Task: estimate the r²SCAN+U result for Ba<sub>2</sub>O<sub>9</sub>V<sub>3</sub> (space group P2<sub>1</sub>, No. 4).
Answer: elastic shear modulus 31 GPa and elastic modulus (E) 77 GPa

Task: estimate the r²SCAN+rVV10 result for Cs<sub>2</sub>P<sub>4</sub>SnZn<sub>3</sub> (space group C222, No. 21).
Answer: theoretical density 4.68 g cm⁻³, decomposition energy (negative if stable) 19 meV per atom and cohesive energy of the solid 2.85 eV/atom

Task: estimate the Boltzmann equation in r²SCAN+rVV10 result for HgMgTe<sub>2</sub> (space group I-42d, No. 122) (temperature: 300).
Answer: mean κ<sub>lat</sub> at room temperature obtained by solving the phonon Boltzmann equation with r2SCAN force constants 0.67 W/mK, lowest directional κ<sub>L</sub> at room temperature (r2SCAN+vdW) 0.664 W/mK, ratio of largest to smallest principal lattice thermal conductivity at room temperature from the phonon Boltzmann equation at the r²SCAN level 1.03, mean fractional phonon linewidth at room temperature from r²SCAN Boltzmann transport calculations 5.00 % and wave-like tunneling fraction of the lattice thermal conductivity at room temperature from the Boltzmann transport equation with r2SCAN 12.76 %

Task: estimate the r2SCAN result for the Fe<sub>3</sub>Mn (2 1 1) surface (space group Pm-3n, No. 223).
Answer: specific surface energy 2.31 J m-2

Task: estimate the r²SCAN+U result for CuVO(SeO3)2 (space group P21/c).
Answer: net spin moment 0.00 Bohr magnetons per atom

Q: What does HSE06 give for Ag<sub>2</sub>GeRaS<sub>4</sub> (space group I222, No. 23)?
A: The calculated minimum direct energy gap is 1.92 eV.

Task: estimate the r2SCAN result for the post-titanite CaGe<sub>2</sub>O<sub>5</sub> (1 1 1) surface.
Answer: specific surface energy 1.27 J m-2

Q: What does r²SCAN+rVV10 give for zinc-blende CdSe?
A: The elastic shear modulus is 14 GPa and the elastic modulus (E) is 40 GPa.
Experimentally, CdSe (F-43m) has a Young's modulus of 53 GPa (film, on GaSb (211)B substrate, nanoindentation). Experimentally, CdSe (P63mc) has a shear modulus of 15 GPa (polycrystal, 298 K).

Task: estimate the Boltzmann equation in the hybrid HSE06 result for BaTa2O3(PO4)2 (space group R-3c) (temperature: 300).
Answer: average κ<sub>L</sub> at room temperature (HSE06, BTE) 1.24 W/mK, κ<sub>L</sub> along the lowest-κ direction at room temperature (HSE06, BTE) 0.91 W/mK, max-to-min anisotropy ratio of the phonon thermal conductivity at room temperature from HSE06 BTE calculations 1.55, HSE06-BTE average phonon linewidth normalized by frequency at room temperature 5.42 % and coherence fraction κ<sub>C</sub>/κ<sub>L</sub> at room temperature (HSE06, BTE) 35.89 %

Task: estimate the r2SCAN result for AlCuTm (space group P-62m, No. 189) (remark: 4f moments left out).
Answer: net spin moment 0.00 Bohr magnetons per atom
Experimentally, AlCuTm (P-62m) has a saturation moment per atom of 1.57 μB (Fe2P type, printed per rare-earth atom).

Task: estimate the r2SCAN result for AlTa<sub>3</sub> (space group Cmcm, No. 63).
Answer: elastic shear modulus 82 GPa and elastic modulus (E) 215 GPa

Task: estimate the PBEsol result for O<sub>12</sub>Y<sub>4</sub>Zr<sub>3</sub> (space group P-1, No. 2) (temperature: 300, grain: 20).
Answer: lattice thermal conductivity κ<sub>l</sub> parallel to c at room temperature from Boltzmann transport calculations with the PBEsol functional 4.83 W/mK

Task: estimate the r2SCAN result for the O<sub>8</sub>SnSr<sub>6</sub> (3 1 1) surface (space group Fm-3m, No. 225).
Answer: specific surface energy 1.12 J m-2

Q: What does r²SCAN+rVV10 give for Cd<sub>2</sub>MgSe<sub>3</sub> (space group Imm2, No. 44)?
A: The κ<sub>lat</sub> along the a axis at room temperature from the phonon Boltzmann equation in r2SCAN is 5.72 W/mK, the lattice thermal cond. κ<sub>latt</sub> ∥ b (T = 300 K, r2SCAN, Boltzmann eq.) is 4.34 W/mK, the r2SCAN BTE lattice thermal conductivity along c at room temperature is 4.88 W/mK, the κ-weighted median phonon MFP (r2SCAN, BTE, 300 K) is 128.4 nm, the r2SCAN-BTE orientationally averaged lattice thermal conductivity at room temperature in the isotopically pure limit is 5.08 W/mK and the relative weight of four-phonon processes in the scattering of heat-conducting phonons at room temperature (r2SCAN Boltzmann transport) is 21.7 %.

Task: estimate the ensemble Monte Carlo (on r²SCAN's valleys corrected by HSE06, with an input set by hand) result for Cu<sub>2</sub>S<sub>2</sub>Se<sub>2</sub>SiZn (space group C2, No. 5) (bands: hse06, direction: fastest, kelvin: 300, field: 100, length: 50, height: 0.15) (remark: with an input chosen by hand).
Answer: Monte Carlo electron mobility along the field 710 cm²/Vs

Q: What does r²SCAN+rVV10 give for Au<sub>2</sub>Pd<sub>5</sub>Sn (space group I4/mmm, No. 139)?
A: The net spin moment is 0.00 Bohr magnetons per atom.

Task: estimate the DD-RSH-CAM with spin-orbit coupling result for rock-salt BrLi (space group Fm-3m, No. 225).
Answer: calculated energy band gap 7.69 eV
When it is measured, the band gap is 7.6 eV (rock salt, mostly low-temperature values).

Task: estimate the r²SCAN+rVV10 result for AuGaTe2 (space group Ibam).
Answer: E<sub>form</sub> -0.26 eV/atom

Q: What does r2SCAN give for the (100) surface of MoRu8 (space group I4/mmm)?
A: The specific surface energy is 2.87 J m-2.

Q: What does HSE06 give for KO<sub>2</sub>Sn (space group P-1, No. 2)?
A: The calculated energy band gap is 3.62 eV.

Task: estimate the r2SCAN result for O<sub>11</sub>U<sub>2</sub>V<sub>2</sub> (space group P2<sub>1</sub>/c, No. 14).
Answer: cell volume per atom 16.1 Å³/atom
In experiments on it, the volume is 15.70 Å³/atom (diffraction).

Task: estimate the r2SCAN result for Ba6Ti7Ta9O42 (space group P3).
Answer: net spin moment 0.00 Bohr magnetons per atom

Q: What does r²SCAN+U give for Cu<sub>2</sub>Ge<sub>3</sub>O<sub>8</sub> (space group C2/m, No. 12)?
A: The maximum phonon frequency ω<sub>max</sub> at the Gamma point (no NAC) is 743 cm⁻¹, the fraction of the total IR intensity in the strongest line is 32 %, the I<sub>IR</sub> of the most intense line is 2721 km/mol per formula unit, the total integrated infrared absorption intensity per unit volume is 63.30 km/mol per Å³ and the wavenumber of the most intense infrared absorption band is 445 cm⁻¹.

Task: estimate the r²SCAN+rVV10 result for InSe (space group I4/mmm, No. 139).
Answer: cell volume per atom 24.7 Å³/atom